{"formula": "RuPb2TaO6", "sg": "Fm-3m", "case": "-1% isotropic strain within the (111) plane", "xc": "GGA-PBE", "unit-cell parameter a [angstrom]": 8.048, "crystallographic density D_x [g cm⁻³]": 10.10, "mean nearest-neighbour distance [angstrom]": 2.165, "shortest Pb nearest-neighbour distance [angstrom]": 2.824, "longest Pb–X distance (X = first-shell neighbor) [angstrom]": 2.890, "perpendicular strain ε_⊥ along the (111) normal [%]": 1.257}
{"formula": "Cu4CdZnSn2S8", "sg": "P-42m", "case": "-0.5% isotropic strain within the (001) plane", "xc": "GGA-PBEsol", "unit-cell parameter a [angstrom]": 5.424, "cell length c [angstrom]": 10.89, "crystallographic density D_x [g cm⁻³]": 4.797, "mean nearest-neighbour distance [angstrom]": 2.315, "shortest Sn nearest-neighbour distance [angstrom]": 2.443, "longest Sn–X distance (X = first-shell neighbor) [angstrom]": 2.444}
{"formula": "PtCoOSe", "sg": "R3m", "case": "uniaxially strained by +1.5% along [11-20]", "xc": "GGA-PBE", "unit-cell parameter a [angstrom]": 3.135, "cell length c [angstrom]": 19.95, "crystallographic density D_x [g cm⁻³]": 10.13, "mean nearest-neighbour distance [angstrom]": 2.073, "shortest Co nearest-neighbour distance [angstrom]": 2.055, "longest Co–X distance (X = first-shell neighbor) [angstrom]": 2.249}
{"formula": "V6PN2", "sg": "P312", "xc": "LDA", "unit-cell parameter a [angstrom]": 5.097, "cell length c [angstrom]": 4.496, "crystallographic density D_x [g cm⁻³]": 5.986, "mean nearest-neighbour distance [angstrom]": 1.998}
{"formula": "NiCdGa4Bi4", "sg": "C222", "case": "4.5 GPa", "xc": "GGA-PBEsol", "unit-cell parameter a [angstrom]": 6.358, "unit-cell edge length b [angstrom]": 11.38, "cell length c [angstrom]": 6.169, "crystallographic density D_x [g cm⁻³]": 9.567, "mean nearest-neighbour distance [angstrom]": 2.665, "shortest Ni nearest-neighbour distance [angstrom]": 2.577}
{"formula": "lithium hexafluorophosphate (LiPF6)", "sg": "R-3", "case": "+3% isotropic strain within the (0001) plane", "expt.": "unstrained LiPF6 (R-3): a = 4.932, c = 12.658 Å (single crystal, single-crystal XRD), density = 2.84 g/cm³", "xc": "GGA-PBE", "unit-cell parameter a [angstrom]": 5.219, "cell length c [angstrom]": 12.65, "crystallographic density D_x [g cm⁻³]": 2.536, "mean nearest-neighbour distance [angstrom]": 1.691, "shortest P nearest-neighbour distance [angstrom]": 1.634, "longest P–X distance (X = first-shell neighbor) [angstrom]": 1.634}
{"formula": "TiNbO4", "sg": "Pmma", "case": "uniaxially strained by -2.25% along [010]", "xc": "r²SCAN", "unit-cell parameter a [angstrom]": 3.885, "unit-cell edge length b [angstrom]": 6.009, "cell length c [angstrom]": 9.292, "crystallographic density D_x [g cm⁻³]": 3.135, "mean nearest-neighbour distance [angstrom]": 1.892, "shortest Nb nearest-neighbour distance [angstrom]": 1.843}
{"formula": "CuIn", "sg": "R-3m", "case": "10 GPa", "xc": "GGA-PBE", "unit-cell parameter a [angstrom]": 3.039, "cell length c [angstrom]": 12.44, "crystallographic density D_x [g cm⁻³]": 8.930, "mean nearest-neighbour distance [angstrom]": 2.716, "shortest In nearest-neighbour distance [angstrom]": 2.716, "longest In–X distance (X = first-shell neighbor) [angstrom]": 2.716}
{"formula": "ordered Pd2Si0.5Ge0.5", "sg": "P-6m2", "case": "9 GPa", "xc": "GGA-PBEsol", "unit-cell parameter a [angstrom]": 4.168, "cell length c [angstrom]": 5.447, "crystallographic density D_x [g cm⁻³]": 10.66, "mean nearest-neighbour distance [angstrom]": 2.502, "shortest Si nearest-neighbour distance [angstrom]": 2.407, "longest Si–X distance (X = first-shell neighbor) [angstrom]": 2.407}
{"formula": "CaCu2O2", "sg": "I41/amd", "case": "-2% biaxial strain in the (001) plane", "xc": "GGA-PBE", "unit-cell parameter a [angstrom]": 5.231, "cell length c [angstrom]": 9.637, "crystallographic density D_x [g cm⁻³]": 5.016, "mean nearest-neighbour distance [angstrom]": 1.947, "shortest Cu nearest-neighbour distance [angstrom]": 1.862, "longest Cu–X distance (X = first-shell neighbor) [angstrom]": 1.862}
{"formula": "HfTiV2O8", "sg": "Imm2", "xc": "LDA", "unit-cell parameter a [angstrom]": 6.424, "unit-cell edge length b [angstrom]": 6.497, "cell length c [angstrom]": 5.893, "crystallographic density D_x [g cm⁻³]": 6.160, "mean nearest-neighbour distance [angstrom]": 1.880}
{"formula": "Hg6Si2O7", "sg": "C2/m", "case": "+0.8% uniaxial strain along [100]", "expt.": "Hg6Si2O7 (C2/m): a = 11.725, b = 7.698, c = 5.967 Å (Guinier X-ray powder diffraction, on the paper's own axes); unstrained Hg6Si2O7 (edgarbaileyite, C2/m): density = 9.13 g/cm³ (X-ray density)", "xc": "PBE+D3(BJ)", "unit-cell parameter a [angstrom]": 12.03, "unit-cell edge length b [angstrom]": 7.568, "cell length c [angstrom]": 6.139, "crystallographic density D_x [g cm⁻³]": 8.799, "mean nearest-neighbour distance [angstrom]": 1.861, "shortest Si nearest-neighbour distance [angstrom]": 1.632}